Simulation summary

formula; symmetry; case; observed; functional; remark; result
the reaction SiI2OC(CH3)(CHC(CH3)(O))* → acac* + SiI2* on Co/Si-terminated CoSi(100); -; acac: acetylacetonate; -; rev-vdW-DF2; "not checked against measurements; an adsorbate has partly split"; reaction energy at infinite separation of the adsorbed species -0.18 eV
amorphous InGaZnO4 (cooled at 270 K/ps); -; "O atom (bonded to 1 In and 3 Zn; 2.86 Å from the defect) at an O vacancy holding one H (charge +1; as H on metal; the missing O was bonded to 2 In and 2 Zn; nearest metals Zn at 2.0 Å, Zn at 2.0 Å, In at 2.1 Å, Zn at 3.2 Å and Ga at 3.3 Å)"; -; LAK on r2SCAN geometries; "such values missed their lab check; a learned potential made the glass; includes a lasting rearrangement of the glass"; nuclear quadrupole coupling constant C_Q of ¹⁷O -3.51 MHz
bare a-HfO₂ slab; -; ligand transfer O* + SiF4 → O-SiF3* + F*, which hands F to a top Hf atom (originally bonded to 5 O), 1.19 nm² slab cell; -; rev-vdW-DF2//r2SCAN+rVV10; "not checked against measurements; a ligand has nearly transferred in the adsorbed state; one patch of a glass that a learned potential made"; E_ads of the reactant prior to reaction (more negative = stronger binding) -2.02 eV
LuB2C2; P4/mbm; -; a = 5.321, c = 3.447 Å (neutron powder diffraction); r2SCAN; -; "lattice parameter a 5.303 Å; lattice constant c 3.441 Å"